Calculated properties

Within AM05, KO2Cl [Cmcm] is found to have a calculated minimum vertical band gap of 3.002 eV. 1T-SnSe2 (+1% uniaxial strain along [0001]) was studied in HSE06+D3(BJ), where its calculated minimum vertical band gap equals 1.875 eV. Experimentally, unstrained SnSe2 (P-3m1) has a smallest direct gap of 1.62 eV (optical measurement). Within DSH, CaHgBr2 [R-3m] is found to have a calculated minimum vertical band gap of 5.251 eV. Within HSE06, C [Fd-3m] (-1.2% biaxial strain in the (110) plane) is found to have a calculated minimum vertical band gap of 6.821 eV. In the lab, unstrained C (diamond, Fd-3m) shows a smallest direct gap of 7.35 eV. ZrSn2S3Se3 [P3m1] was studied in rSCAN, where its calculated minimum vertical band gap equals 1.539 eV. LiTiPdGa [F-43m] was studied in r2SCAN, where its calculated minimum vertical band gap equals 1.359 eV. La4N2S3 [C2/c] (+1.5% uniaxial strain along [010]) was studied in r2SCAN+D3(BJ)-ATM, where its calculated minimum vertical band gap equals 2.096 eV. Within PBEsol+D3(BJ)+SOC, NaAgF2 [P21/m] (+2% uniaxial strain along [100]) is found to have a calculated minimum vertical band gap of 1.121 eV. K2AgSbO4 [I-4] (on the lattice of K2NaSbO4) was studied in PBEsol, where its calculated minimum vertical band gap equals 0.767 eV. Ag2SiTe3 [Cmc21] was studied in r2SCAN, where its calculated minimum vertical band gap equals 0.906 eV. ordered AlAs0.5P0.5 [R3m] was studied in B3PW91, where its calculated minimum vertical band gap equals 3.450 eV. LaAuO2 [R-3m] was studied in TM, where its calculated minimum vertical band gap equals 2.560 eV. AlB3N4 [P-4m2] (-1.5% uniaxial strain along [110]) was studied in GW (G0W0 from HSE06), where its calculated minimum vertical band gap equals 5.392 eV. HgZn4S4Se [Imm2] was studied in HSE06, where its calculated minimum vertical band gap equals 2.131 eV. Within r2SCAN, YSc2AlN4 [Cmmm] (+1.2% biaxial strain in the (010) plane) is found to have a calculated minimum vertical band gap of 0.644 eV. chalcopyrite CuAlSe2 [I-42d] was studied in LAK, where its calculated minimum vertical band gap equals 1.880 eV. Measurements on it find a band gap of 2.67 eV (direct). KRbAl2Se4 [Pm] (on the lattice of KRbAl2S4) was studied in HISS+SOC, where its calculated minimum vertical band gap equals 4.445 eV. FeP4 [C2221] was studied in PBEsol, where its calculated minimum vertical band gap equals 1.088 eV. Experimentally, FeP4 (monoclinic, P21/c) has a band gap of 0.32 eV (300 K, thermal gap, twice the resistivity activation energy, resistivity vs temperature). Within HSE06, RbLiSO4 [F-43m] is found to have a calculated minimum vertical band gap of 6.758 eV. Within DD-r2SCANH, ordered Mg0.5Cd0.5O [I-42d] (at 12 GPa) is found to have a calculated minimum vertical band gap of 4.051 eV. Ba2AlNbO6 [P4/mmm] was studied in M05-2X, where its calculated minimum vertical band gap equals 5.370 eV. Within PBEsol, Ba2CN2Br2 [C2/m] (-1% biaxial strain in the (001) plane) is found to have a calculated minimum vertical band gap of 4.118 eV. Within HSE06, stannite Cu2HgSiTe4 is found to have a calculated minimum vertical band gap of 0.840 eV. Pb2Ti3O8 [C2/m] (+1.5% biaxial strain in the (010) plane, other dimensions held) was studied in SCAN0, where its calculated minimum vertical band gap equals 4.187 eV. AuRhO2 [R-3m] was studied in HSE06, where its calculated minimum vertical band gap equals 2.750 eV. Within HSE06, BaCdF4 [Cmc21] (on the lattice of BaMgF4) is found to have a calculated minimum vertical band gap of 6.549 eV. Within HSE06, LiCd2AlSe4 [I-4] (at 2 GPa) is found to have a calculated minimum vertical band gap of 2.792 eV. InSbSeTe2 [C2/m] (on the lattice of BiSbSeTe2) was studied in HSE12s, where its calculated minimum vertical band gap equals 0.399 eV. NaGaAs [C2/m] (at 6 GPa) was studied in HSE06, where its calculated minimum vertical band gap equals 1.420 eV. Within PBE0, Cu2CdGeTe4 [I-42m] is found to have a calculated minimum vertical band gap of 1.273 eV. Within r2SCAN0, KLiCdSe2 [I-4m2] (on the lattice of KLiMgSe2) is found to have a calculated minimum vertical band gap of 3.322 eV. Within HSE06, rocksalt GaN is found to have a calculated minimum vertical band gap of 4.101 eV. As measured, GaN (P63mc) has a band gap of 3.4 eV (bulk).